[HSE06 hybrid DFT] Dy2CuAu (Fm-3m): average DOS within approximately ±0.2 eV of the Fermi level = 2.936 states/eV per atom, DOS spin polarization near E_F = -86.42 %, maximum site-projected spin moment = 4.925 Bohr magnetons
[r²SCAN+SOC] TaNbWSi6 (P2): average DOS within approximately ±0.2 eV of the Fermi level = 0.263 states/eV per atom
[DFT (PBEsol)] orthorhombic K₄Cu₄SeS₃ (#44), under biaxial strain of +2.4% in the (010) plane, other dimensions fixed: calculated energy gap = 0.26 eV
[HSE03] orthorhombic Ca₂Mg₂AsS₂Cl (#44): calculated energy gap = 2.42 eV
[GAM] TiTaGaC (P-3m1), +1.5% biaxial strain in the (0001) plane: V/N = 14.1 Å3/atom
[DFT-LDA] hexagonal W₂Ru₃Pt₃ (#187): V/N = 14.2 Å3/atom
[HSE06 hybrid DFT] orthorhombic CsHg₂ (#74) (remark: doubtful: it relaxed to a cell whose proportions differ from the given one's by over 8%): V/N = 41.4 Å3/atom
[r2SCAN meta-GGA] orthorhombic InS (#58): static relative permittivity = 13.7
[PET-MAD-S 1.6 (machine-learned potential)] Y3AlSe2 (C2/m): V/N = 25.7 Å3/atom
[DFT-LDA] tetragonal Rh₂ZnSi₂ (#127): ΔH_f = -0.49 eV per atom
[r2SCAN meta-GGA] hexagonal ZnTa₃B₈ (#191): V/N = 9.3 Å3/atom
[SevenNet-l3i5 (machine-learned potential)] hexagonal LaPtZn (#194) (remark: doubtful: it relaxed to a cell whose proportions differ from the given one's by over 8%): ΔH_f = -0.91 eV per atom
[HISS] SrCuAgGeS3Se (P1), at 8 GPa (remark: doubtful: this method may have relaxed the cell to another structure than the given one): V/N = 19.6 Å3/atom
[MACE-MPA-0+D3(BJ) (machine-learned potential)] cubic Cu₈SeO₃ (#216): ΔH_f = -0.14 eV per atom
[r2SCAN meta-GGA] orthorhombic W₅Ru (#65): dimensionless electron–phonon coupling λ_el-ph = 0.841, mean free path of electrons at room temperature = 3.966 nm
[HSE06 hybrid DFT] Mo4GeSi7 (Pmm2) (remark: doubtful: it includes the strain energy of another functional's geometry): ΔH_f = -0.50 eV per atom
[AM05] tetragonal Cs₂MgH₄ (#139), -1.6% strain applied along the [100] axis: V/N = 19.8 Å3/atom; vs measured: unstrained Cs2MgH4 (Pnma): volume = 23.59 Å³/atom (diffraction)
[DFT (PBEsol)] orthorhombic LaScInN₃ (#44): ΔH_f = -1.02 eV per atom
[DFT (PBEsol)] tetragonal LuScTe (#129): V/N = 23.1 Å3/atom
[r2SCAN meta-GGA] monoclinic PdAg (#12): V/N = 16.0 Å3/atom
[rVV10] monoclinic NbOClBr₂ (#5), -2.4% strain applied along the [100] axis: V/N = 24.7 Å3/atom
[HSE06 hybrid DFT] tetragonal TiNbNi (#107) (remark: doubtful: it includes the strain energy of another functional's geometry): ΔH_f = -0.18 eV per atom
[RPA@r²SCAN] trigonal AuAg (#164): ΔH_f = -0.02 eV per atom; vs measured: Ag0.5Au0.5 (alloy, Fm-3m): formation enthalpy = -0.95 kcal/mol, or -0.0412 eV/atom (solid solution)
[r2SCAN meta-GGA] Hf2SnSiO8 (Cmm2): lowest optical phonon frequency at Γ (imaginary shown as negative) = 77.56 cm^-1
[r2SCAN meta-GGA] B1 YN, (001) in-plane biaxial strain of +0.5%: total energy per atom referenced to zero strain = 0.852 meV atom⁻¹, mean biaxial stress (tension positive) = 1.833 GPa
[HISS] tetragonal NiSi₂ (#140): average DOS within approximately ±0.2 eV of the Fermi level = 0.175 states/eV per atom
[MS0] SrPt2GeAl (I-4m2): ΔH_f = -0.93 eV per atom
[MACE-MPA-0 (machine-learned potential)] rhombohedral Ag₂GeTeO₆ (#146), same cell size and shape as Ag₂SiTeO₆: lowest optical phonon frequency at Γ (imaginary shown as negative) = 79.06 cm^-1
[r2SCAN meta-GGA] tetragonal MgPt₂Al (#123): unit cell dimension a = 2.904 Å, lattice constant c = 7.099 Å, crystallographic density D_x = 12.24 g/cm3, average nearest-neighbor distance ⟨d_NN⟩ = 2.661 Å
[DFT (PBEsol)] rhombohedral SrLa₂SnO₆ (#148), uniaxial strain ∥ [11-20]: -4.5%, transverse dimensions constant: static relative permittivity = 21.8
[SevenNet-l3i5 (machine-learned potential)] tetragonal FeNi₂HgN (#123): incompressibility = 202 GPa
[r2SCAN meta-GGA] cotunnite-type SrH₂: V/N = 14.9 Å3/atom; vs measured: volume = 14.93 Å³/atom (293 K, diffraction)